Simulation summary

According to r2SCAN meta-GGA, Co₂₃Hf₆ (Fm-3m, No. 225) (remark: the magnetic order is undecided) has a maximum atomic magnetic moment μ_max of 2.15 μB, a magnetization of 1.05 T and a modulus of the electron spin polarization P(E_F) of 29 %. When it is measured, the saturation moment per atom is 0.523 μB (Th6Mn23 type). According to r²SCAN+rVV10, CrI₂ (P312, No. 149) has a maximum atomic magnetic moment μ_max of 3.87 μB, a magnetization of 0.49 T, a modulus of the electron spin polarization P(E_F) of 100 % and a ferromagnetic stabilization energy relative to the lowest competing magnetic order of 23 meV per magnetic atom. Measurements on CrI2 (Cmc21) find an ordered moment of 2.95 μB (for Cr, 8 K, time-of-flight neutron powder diffraction). At the r2SCAN meta-GGA level, NpPd2Ge2 (P4/nmm) shows a maximum atomic magnetic moment μ_max of 3.85 μB. According to r²SCAN+U, Cs2MnBr4F2 (C2/m) has a maximum atomic magnetic moment μ_max of 2.82 μB, a magnetization of 0.00 T and a ferromagnetic stabilization energy relative to the lowest competing magnetic order of -4 meV per magnetic atom. At the r²SCAN+rVV10 level, MnNaH₃ (R-3m, No. 166) shows a maximum atomic magnetic moment μ_max of 2.93 μB, a magnetization of 0.00 T, a modulus of the electron spin polarization P(E_F) of 0.0 % and a ferromagnetic stabilization energy relative to the lowest competing magnetic order of -1 meV per magnetic atom. According to r2SCAN meta-GGA, PdZnCs₂Cl₆ (Fm-3m, No. 225) has a maximum atomic magnetic moment μ_max of 1.15 μB, a magnetization of 0.00 T and a ferromagnetic stabilization energy relative to the lowest competing magnetic order of -114 meV per magnetic atom. According to r2SCAN meta-GGA, RhNa₄O₄ (I4/m, No. 87) has a maximum atomic magnetic moment μ_max of 1.33 μB, a magnetization of 0.00 T and a ferromagnetic stabilization energy relative to the lowest competing magnetic order of -8.9 meV per magnetic atom. According to DFT (PBE), Cu₂Co₁₅Th₂ (R-3m, No. 166) has a maximum atomic magnetic moment μ_max of 1.57 μB, a magnetization of 0.95 T, a modulus of the electron spin polarization P(E_F) of 70 % and a ferromagnetic stabilization energy relative to the lowest competing magnetic order of 87 meV per magnetic atom.